Computed values

We ran rev-vdW-DF2 on N [Immm] (4.5 GPa) and found that its calculated lowest direct band-gap energy E$_{dir}$ is 6.750 eV. In the lab, N2 (Pa-3) shows an optical gap of 8.5 eV (film, 6 K, VUV absorption).